Computed values

According to DFT-LDA, a rock-salt silver chloride(001) slab (Fm-3m) (11.2 Å thin film) has a computed energy band gap of 0.9 eV. Experiment gives bulk AgCl (rock-salt, Fm-3m) a band gap of 3.2 eV (300 K, indirect). According to DFT (PBEsol), an ordered Cd0.5Zn0.5Se(11-20) slab (P3m1) (10.3 Å thin film) has a computed energy band gap of 1.6 eV. Experiment gives bulk Cd0.5Zn0.5Se (alloy, F-43m) a band gap of 2.1 eV (experimental value quoted from Adachi's 2009 compilation). At the DFT (PBE) level, a LiScS2(11-20) slab (P-6m2) (4.3 Å thin film) shows a computed energy band gap of 2.0 eV. According to HSE03, a carbon(111) slab (Fd-3m) (10.3 Å thick hydrogen-passivated film) has a computed energy band gap of 3.3 eV. Experimentally, bulk C (diamond, Fd-3m) has a band gap of 5.5 eV (298 K). According to DFT (PBEsol), Cr2In (I4/mmm) has a computed energy band gap of 0.0 eV. According to PBE+D3(BJ), a freestanding sheet of AlB3N2P2 (Cm) (thickness of 2 layers) has a computed energy band gap of 1.6 eV. According to HSE06@PBE, an ordered GeS0.75Se1.25(100) slab (C2) (5.1 Å thin film) has a computed energy band gap of 1.4 eV. According to HSE06@PBE, a freestanding sheet of ordered As2Se0.5S2.5 has a computed energy band gap of 2.7 eV. According to HSE06@PBE, an ordered GeS0.2Te0.8(010) slab (Cm) (4.2 Å thin film) has a computed energy band gap of 1.2 eV. According to HSE06@PBE, CdAsP (I212121) has a computed energy band gap of 1.1 eV. At the DFT-LDA level, CoAl3 (P4/mmm) shows a computed energy band gap of 0.0 eV. According to PW91, an AuCu2Sn(100) slab (Ama2) (4.4 Å thin film) has a computed energy band gap of 0.0 eV.